Formula	Symmetry	Case	Method	Remark	Result	experiment
NbSiC2	P63mc	-	DFT-PBEsol	-	volume 12.1 Å³/atom	-
Pb2ZnTe3	I4/mmm	-	TPSS	doubtful: it includes the strain energy of another functional's geometry	energy of formation -0.26 eV/atom	-
CdSnO2	P4/nmm	at 0.5 GPa	DFT (LDA)	-	hole mass (harmonic mean over directions) 0.650 m_e	-
Li2PbGeS4	P-421m	-	PET-OMat-S (machine-learned potential)	-	energy of formation -0.58 eV/atom	-
MoReS₂Se₂	P3m1	-	rev-vdW-DF2	-	volume 18.9 Å³/atom	-
Ga₇P₄Sb₃	Cm	Cm order with 57% unlike pairs	DFT-PBE	-	energy of formation -0.26 eV/atom	-
rhombohedral Sb	R-3m	-0.75% biaxial strain in the (10-10) plane	DFT-PBEsol	doubtful: the k-mesh, or the interpolation on it, may be too coarse	density of states within about 0.2 eV of the Fermi level 0.078 states/eV per atom	-
cubic perovskite PbZrO₃	-	-	CHGNet 0.3.0 (machine-learned potential)	-	volume 14.9 Å³/atom	PbZrO3 (Pbam): volume = 14.25 Å³/atom (300 K, diffraction)
CaCuSnO₄	I4mm	-	WC	doubtful: it includes the strain energy of another functional's geometry	energy of formation -1.59 eV/atom	-
CrPtTe₄	P2/m	at 4 GPa	DFT-r2SCAN	-	net moment 0.47 μB/atom	-
Cd₃H₄O₅	P3̄m1	-	MACE-MPA-0+D3(BJ) (machine-learned potential)	-	lowest optical phonon at the zone centre (negative if imaginary) 15.13 cm⁻¹	-
NaFeN	P6₃mc	-	DFT-r2SCAN	-	theoretical smallest direct gap 0.942 eV	-
Ga₄NPAs₂	Fmm2	-	DFT-PBEsol	-	energy relative to the I-4 order 27.36 meV/atom	-
Cs₅LiSe₃	P6̄2m	at 2 GPa	DFT-PBE	-	volume 39.5 Å³/atom	-
PdCo₃GeSi₃	R3	+2% biaxial strain in the (0001) plane	DFT-PBE	-	volume 12.4 Å³/atom	-
ScSb₃Se₂Te₄	R3m	-	PET-OMat-S+D3(BJ) (machine-learned potential)	without LO-TO splitting	top optical phonon 244 cm-1	-
CdAl₄	R3̄m	+1% uniaxial strain along [11-20]	DFT-PBEsol	-	lattice constant c 36.01 Å; density 4.208 g/cm³; mean distance to the nearest neighbour 2.835 Å; shortest distance from Al to its first shell of neighbours 2.812 Å; longest distance from Al to its first shell of neighbours 3.077 Å; mean transverse strain -0.476 %	-
YCr₄As₂	Pnnm	-	DFT-PBE	-	energy of formation -0.33 eV/atom	-
Na₄GeCS₆	Cm	-	PBE+D3(BJ)	-	hole mass (harmonic mean over directions) 3.034 m_e	-
zinc-blende AlP	F4̄3m	-	DFT-PBEsol	-	lattice constant a 5.468 Å; density 2.355 g/cm³; mean distance to the nearest neighbour 2.368 Å; shortest distance from Al to its first shell of neighbours 2.368 Å; longest distance from Al to its first shell of neighbours 2.368 Å	a = 5.46 Å (300 K), density = 2.4 g/cm³ (cubic, 300 K)
Li₃SnC₂	Imm2	-	DFT-PBE	-	volume 17.2 Å³/atom	-
MoReTe₄	P6̄m2	-	rev-vdW-DF2	-	lattice constant a 3.594 Å; lattice constant c 13.71 Å; density 8.583 g/cm³; mean distance to the nearest neighbour 2.718 Å	-
BaZn₂As₂	Pnma	+3% uniaxial strain along [100]	r²SCANh	-	theoretical smallest direct gap 1.011 eV	-
Ga₄TeSe₂S	P3m1	-	DFT-r2SCAN	-	hole mass (harmonic mean over directions) 0.313 m_e	-